Computed values

* C12H18Cd2Cl4N6Se2 [No. 2]: HSE06+D3(BJ) (remark: without LO-TO splitting) highest phonon wavenumber at q = 0 (without LO–TO splitting) 3516 cm^-1
* Fe3GaC2 [P63/mmc]: DFT-r2SCAN polycrystalline transverse sound velocity 2.959 km s⁻¹, elastic Debye temperature θD 462.2 K
* CrP2 [P-6m2]: DFT-r2SCAN (remark: doubtful: the gap is so narrow that the bands may be inverted) hole effective mass (harmonic mean over directions) 0.584 m_e
* tantalum(III) nitride [No. 194]: DFT-PBEsol volume 10.5 Å^3/atom [experiment: volume 9.89 Å³/atom (diffraction)]
* PdSi2Ti [No. 123], +1% biaxial strain in the (001) plane: DFT (LDA) volume 13.7 Å^3/atom
* Li3Pd8Pt [No. 166]: PBEsol+DMFT largest long-lived d-shell local moment in the paramagnetic state 0.040 μ_B, maximum equal-time d-shell moment 0.704 μ_B, quasi-particle mass in units of the bare band mass 1.080
* Al2AsInNP [No. 6]: DFT-r2SCAN cell parameter a 6.597 Å, unit-cell parameter b 3.805 Å, length of lattice vector c 9.255 Å, mass density 4.127 g/cm^3, average distance from each atom to its closest neighbor 2.182 Å, cell angle beta (conventional cell) 90.02 degrees
* W2B [I4/mcm], -1.5% uniaxial strain along [001]: DFT (LDA) calculated band gap 0.00 eV [experiment: unstrained W2B (I4/mcm): band gap 0 eV (a metal, no gap)]
* HgNaSe [No. 12]: DFT-r2SCAN formation energy per atom -0.71 eV atom⁻¹
* NiOZr3 [No. 63], +2.25% biaxial strain in the (010) plane, other dimensions held: MACE-MPA-0 (machine-learned potential) E(ε) − E(0) 14.71 meV/atom, avg. in-plane stress (+ = tension) 5.907 GPa
* rhombohedral potassium metaniobate [No. 160]: r2SCAN+D3(BJ) (remark: doubtful) hole effective mass (harmonic mean over directions) 1.681 m_e
* Sc2GeO5 [C2/c], +2% uniaxial strain along [010]: DFT-r2SCAN cell parameter a 10.85 Å, unit-cell parameter b 10.70 Å, length of lattice vector c 10.60 Å, mass density 3.936 g/cm^3, average distance from each atom to its closest neighbor 1.868 Å, smallest first-neighbour distance of scandium 2.043 Å